Simulation summary

PBEsol predicts that the (110) surface of B2 FeCo (Pm-3m) (9.9 Å film) has a workfunction of 4.99 eV. LDA gives the Br<sub>I</sub> defect (site 1 of 2) in β-BiI (substituted fraction x = 1/12) (remark: doubtful: it includes the strain energy of another functional's geometry) a substitution energy E<sub>sub</sub> of -0.22 eV. PBEsol gives the (11-20) surface of RbLuOS (R3m) (t<sub>film</sub> = 5.5 Å) an ionization energy of 3.87 eV. optB86b-vdW gives the (001) surface of CdO (Fm-3m) (t<sub>film</sub> = 9.4 Å) a workfunction of 5.10 eV. PBE predicts that the Li<sub>i</sub><sup>0</sup> defect in ilmenite-type ZnTiO<sub>3</sub> (R-3) (40-atom cell, μ<sub>i</sub> = μ<sub>i</sub>(pure element)) (remark: doubtful: it includes the strain energy of another functional's geometry) has a defect formation energy of -0.02 eV. LDA predicts that the (010) surface of Pt3S2Se4 (Cm) (3.7 Å film) has an ionization energy of 4.88 eV. PBE predicts that the (100) surface of orthorhombic NiGe (t<sub>film</sub> = 5.4 Å) has a near-Fermi-level density of states (DOS, window half-width ≈ 0.2 eV) of 0.676 states/eV per atom. HSE06@PBE predicts that the (11-20) surface of GaAlO<sub>3</sub> (R3c) (t<sub>film</sub> = 9.9 Å) has an electron affinity (EA) of 4.63 eV. PBE gives the (11-20) surface of MoSiC2 (R3m) (9.3 Å film) an E<sub>surf</sub> of 1.81 J/m2. PET-OMAD-S (machine-learned potential) predicts that TiSi (Cmmm) has a mean atomic volume of 14.1 Å³ per atom. PBEsol predicts that Sc<sub>2</sub>YN<sub>3</sub> (I4/mmm) has a near-Fermi-level density of states (DOS, window half-width ≈ 0.2 eV) of 0.026 states/eV per atom. PET-OMAD-S (machine-learned potential) gives chalcopyrite CuBS<sub>2</sub> an E<sub>form</sub> of -0.43 eV per atom. r2SCAN predicts that ordered AlP<sub>0.5</sub>As<sub>0.5</sub> (Pm) has a mean atomic volume of 21.6 Å³ per atom. PBEsol gives the (100) surface of NbAs (I4<sub>1</sub>md) (t<sub>film</sub> = 6.9 Å) an E<sub>surf</sub> of 2.49 J/m2. HSE06 gives the (010) surface of ordered Mg<sub>0.4</sub>Cd<sub>0.2</sub>Hg<sub>0.4</sub>S<sub>0.4</sub>Te<sub>0.6</sub> (Cm) (t<sub>film</sub> = 4.4 Å) an ionization energy of 6.19 eV. PBE predicts that the (110) surface of alpha-MoSi<sub>2</sub> (I4/mmm) (t<sub>film</sub> = 6.8 Å) has a workfunction of 4.16 eV. In experiments on MoSi2 (I4/mmm), the work function is 4.5 eV. r2SCAN gives a neutral Al vacancy (site 2 of 5) in GaAl5P6 (Cm) (36-atom cell, from the pure elements) a defect formation energy of 5.40 eV. PET-OMat-S (machine-learned potential) gives the (100) surface of CeZnSbO (P4/nmm) (t<sub>film</sub> = 8.2 Å) an E<sub>surf</sub> of 0.53 J/m2. LDA gives a neutral S vacancy (site 3 of 4) in HfZrS4 (P-3m1) (36-atom cell) a total magnetic moment per cell of 0.000 Bohr magnetons and a largest on-site spin moment of 0.000 Bohr magnetons. LDA gives a (111)-oriented film of K (around 12 angstroms thick, outermost potassium swapped out for indium) (remark: doubtful) a near-Fermi-level density of states (DOS, window half-width ≈ 0.2 eV) of 1.305 states/eV per atom. r2SCAN predicts that Ag substituting for Si (site 1 of 2) in GeSi3O8 (Immm) (1 in 9) (remark: doubtful) has a total magnetic moment per cell of 0.500 Bohr magnetons and a largest on-site spin moment of 0.215 Bohr magnetons. PBE gives ilmenite NaNbO<sub>3</sub> an a of 5.384 Å, a lattice parameter c of 15.88 Å, a ρ of 4.096 g/cm^3, a nearest-neighbor distance averaged over all atoms of 1.997 Å and a min. internuclear distance of 1.899 Å. In the lab, it shows a = 5.335, c = 15.611 Å (diffraction). In the lab, NaNbO3 (orthorhombic, Pbcm) shows a density of 4.55 g/cm³. optB88-vdW gives TaWTe<sub>4</sub> (P-6m2) a near-Fermi-level density of states (DOS, window half-width ≈ 0.4 eV) of 0.426 states/eV per atom, a G<sub>H</sub> of 22.51 GPa, a Young's modulus E in the Hill approximation of 56.10 GPa, a C<sub>11</sub> of 113.8 GPa, a C<sub>12</sub> of 33.98 GPa and a C<sub>13</sub> of 10.66 GPa. PBE gives a freestanding sheet of In<sub>3</sub>Ga<sub>3</sub>S<sub>3</sub>TeSe<sub>2</sub> (remark: doubtful) an ionization energy of 5.69 eV.